WMoS4 (P-6m2) by HSE06 hybrid DFT -> calculated minimum direct band gap 1.86 eV, bandgap calculated with spin–orbit coupling (SOC) 1.41 eV [expt.: WMoS4 (alloy, P63/mmc): smallest direct gap = 1.92 eV (80 K, reflectance), band gap = 1.4 eV (photoluminescence at ambient conditions)]
Tl₃Cu₆Mg₁₆Al₇Se₃₂ (#111) by r2SCAN meta-GGA -> enthalpy of formation -1.0 eV atom⁻¹
Ac₂Pd₆Si (#164) by r2SCAN meta-GGA -> magnetic moment 0.0 Bohr magnetons per atom
KSr₂Ni₅Ge₅ (#123) by HSE06 hybrid DFT -> calculated bandgap 0.0 eV
Ta₃₆AuSi₁₇C₁₈ (#187) by r2SCAN meta-GGA -> enthalpy of formation -0.5 eV atom⁻¹
NbNi₂ (#71) by revTPSS -> enthalpy of formation -0.2 eV atom⁻¹
NiTe3 (P2/m) by r²SCAN+rVV10 -> ρ 7.44 g/cc, E_coh per atom 3.24 eV atom⁻¹, density of states at the Fermi level 0.494 per eV per atom
Ca₃MgSnTe₅ (#160) by r²SCAN+rVV10 -> modulus of rigidity 26 GPa, E-modulus 66 GPa
OsBeSi (#43), (101) surface by r2SCAN meta-GGA (remark: may be polar) -> surface energy 2.8 J/m²
ordered NaIn₀.₄Ga₀.₆O₂ (#2) by r²SCAN+rVV10 -> modulus of rigidity 76 GPa, E-modulus 190 GPa
ordered Mg₀.₇₅Zn₀.₂₅Se (#121) by r²SCAN+rVV10 -> magnetic moment 0.0 Bohr magnetons per atom
CaTeO₄ (#13) by DD-RSH-CAM with spin-orbit coupling -> calculated bandgap 5.7 eV
SnP₂N₄ (#33) by HSE06 hybrid DFT -> calculated minimum direct band gap 3.47 eV, bandgap calculated with spin–orbit coupling (SOC) 3.30 eV
NaLiCdSnS₄ (#10) by HSE06+D3 -> enthalpy of formation -1.0 eV atom⁻¹
Cu₂Ti₆O₁₃ (#12) by r²SCAN+U -> ρ 3.85 g/cc, signed distance to the hull of all other phases (positive above) 43 meV atom⁻¹
RbLuO₂ (#194) by r²SCAN+rVV10 -> mean atomic volume 16 A^3/atom [expt.: RbLuO2 (R-3m): volume = 15.98 Å³/atom (diffraction)]
ordered CaMg₂As₀.₅P₁.₅ (#164) by r²SCAN+rVV10 -> bulk elastic modulus 61 GPa
ReIr₃Al₅ (#65), (100) surface, slab: large by r2SCAN meta-GGA -> CO adsorption energy using the regularized-restored SCAN (r²SCAN) functional -0.92 eV
CoCu₃Be₈ (#160), (011̄8) surface by r2SCAN meta-GGA -> surface energy 2.4 J/m²
GeMoO₄ (#13), (100) surface by r²SCAN+U -> surface energy 1.2 J/m²
LiNO3 (R-3c) by r2SCAN meta-GGA -> mean atomic volume 9 A^3/atom
ThO2 (P63/mmc) by HSE06+D3 -> calculated bandgap 1.0 eV [expt.: ThO2 (fluorite (cubic), Fm-3m): band gap = 5.4 eV (single crystal, spectroscopic ellipsometry)]
pyrite-type RuO₂, (111) surface by r2SCAN meta-GGA -> CO adsorption energy using the regularized-restored SCAN (r²SCAN) functional -1.52 eV
ZrNi3Zn9 (C2/m), interstitial H by r2SCAN meta-GGA -> H–host binding energy for a single guest atom 0.00 eV, change in cell volume induced by one extra hydrogen atom 2.4 Å3, change in total magnetic moment of the cell on adding one H atom 0.00 μ_B